Computed values

When NbRuGe (No. 187) is calculated with SG4, the density of states within about 0.2 eV of the Fermi level is 0.496 states/eV per atom, the mean Fermi velocity is 5.699 10⁵ m/s, the Drude plasma energy (mean over directions) is 5.540 eV, the Drude plasma energy (in the basal plane) is 4.825 eV, the Drude plasma energy (along c) is 6.745 eV and the resistivity times mean free path, ρλ (mean over directions) is 10.08 10⁻¹⁶ Ω m².
We ran GGA-PBEsol on Sc<sub>3</sub>RuAg<sub>2</sub> (No. 123) (uniaxially strained by +1% along [001]) and found that its volume is 18.2 Å³ per atom.
We ran LDA on D022 WNi<sub>3</sub> and found that its calculated band gap is 0.00 eV.
We ran Stillinger-Weber (force field) on CdHgZn2Se4 (P-42m) (remark: without LO-TO splitting) and found that its highest zone-center phonon frequency is 312 cm⁻¹.
We ran PET-OMat-S (machine-learned potential) on ZrPdGe (No. 187) (remark: without LO-TO splitting) and found that its highest zone-center phonon frequency is 231 cm⁻¹.
When LiInO<sub>2</sub> (No. 156) is calculated with PET-OMAD-S (machine-learned potential), the bulk modulus is 102 GPa.
We ran GGA-PBEsol on orthorhombic InS (Pnnm) and found that its bulk modulus is 33 GPa.
We ran r²SCAN+SOC on BaSrZn (P4/mmm) and found that its volume is 40.6 Å³ per atom.
We ran PET-MAD-S 1.6 (machine-learned potential) on Hf<sub>2</sub>WB<sub>2</sub> (No. 127) and found that its lowest optical phonon at the zone centre (negative if imaginary) is 118.5 cm⁻¹.
When Ir2CuZn3 (Cmmm) is calculated with HSE06 (remark: without LO-TO splitting), the highest zone-center phonon frequency is 255 cm⁻¹.
When Be2ZnHgSe4 (I-4) is calculated with SOGGA11-X, the calculated smallest direct gap is 4.340 eV.
We ran GGA-PBEsol on zircon-type LuPO<sub>4</sub> and found that its volume is 11.5 Å³ per atom. In experiments on it, the volume is 11.44 Å³/atom (298 K, diffraction).
When MgSbO<sub>2</sub>F (No. 11) (uniaxially strained by +1% along [001]) is calculated with r²SCAN+rVV10, the lowest optical phonon at the zone centre (negative if imaginary) is 89.92 cm⁻¹.
We ran r²SCAN on Cs<sub>2</sub>MoCl<sub>5</sub> (No. 123) (remark: not the ground state) and found that its formation energy is -1.80 eV per atom.
We ran r²SCAN on CsLiSnBr<sub>6</sub> (No. 149) and found that its volume is 38.2 Å³ per atom.
We ran r²SCAN+D4 on SrGa<sub>2</sub>O<sub>4</sub> (No. 4) and found that its mean electronic relative permittivity is 3.168 and its long-wavelength refractive index (mean over directions) is 1.780.
When Ru<sub>3</sub>Mo<sub>3</sub>N<sub>4</sub> (No. 99) is calculated with PET-OMat-S (machine-learned potential) (remark: without LO-TO splitting), the highest zone-center phonon frequency is 540 cm⁻¹.
When Hf6N2O (P-31m) is calculated with WC, the density of states within about 0.2 eV of the Fermi level is 0.653 states/eV per atom.
We ran AK13 on Mg<sub>4</sub>ZnO<sub>5</sub> (No. 71) and found that its mean electronic relative permittivity is 3.077 and its long-wavelength refractive index (mean over directions) is 1.754.
When BaNi<sub>4</sub>O<sub>8</sub> (No. 166) is calculated with r²SCAN-L, the density of states within about 0.4 eV of the Fermi level is 0.524 states/eV per atom, the spin polarisation near the Fermi level is 48.33 % and the largest spin moment on one atom is 1.304 μB.
When Ta2Ti5 (I4/mmm) is calculated with r²SCAN+D3(BJ)-ATM, the volume is 17.2 Å³ per atom.
When half-Heusler HfIrSb (No. 216) is calculated with r²SCAN-L, the volume is 21.0 Å³ per atom.
We ran r²SCAN+D3(BJ)-ATM on 2H delafossite CuAlO<sub>2</sub> ((11-20) biaxial strain, ε = -3.6%) and found that its static dielectric constant is 8.9. As measured, unstrained CuAlO2 (R-3m) has a static permittivity of 5.5 (single crystal, along c, polarized infrared reflectance).
When Mg<sub>2</sub>Cd<sub>3</sub>Te<sub>5</sub> (No. 119) (uniaxially strained by +1.6% along [100]) is calculated with r²SCAN, the energy relative to the unstrained cell is 1.064 meV/atom and the uniaxial stress, positive in tension is 0.611 GPa.